First-principles data

## Al₃Ga₂InSb₆ (P3m1)
PET-OMat-S (machine-learned potential) results
V/N: 31.2 A^3/atom

## ZnSr₄S₅ (I4/mmm)
r2SCANh results
V/N: 25.6 A^3/atom

## BiRuTa (F-43m)
SCAN+rVV10 results
V/N: 20.0 A^3/atom

## chalcopyrite copper indium diselenide (I-42d)
r²SCAN results
V/N: 24.6 A^3/atom
experiment: volume 24.24 Å³/atom (diffraction)

## K2PdS3 (C2/m)
HSE06 results
V/N: 23.4 A^3/atom

## Sr₃Se₂Te (P-3m1)
PBEsol results
V/N: 31.9 A^3/atom

## AuRbS (Cmcm)
r2SCAN+D3(BJ) results
V/N: 29.0 A^3/atom
experiment: volume 29.63 Å³/atom (diffraction)

## AsSb₃Se₃Te₃ (Pm)
LDA results
V/N: 27.6 A^3/atom

## TiGe (P-6m2)
r²SCAN results
V/N: 21.5 A^3/atom

## CuAu (Pm-3m)
rSCAN results
V/N: 14.7 A^3/atom
experiment: CuAu (P4/mmm): volume 14.39 Å³/atom (diffraction)

## GaAl₂Ag₃Au₃Y₃ (Imm2)
HSE06 results
V/N: 19.7 A^3/atom

## Sc₂CsRbSe₄ (P-6m2)
PBEsol results
V/N: 27.4 A^3/atom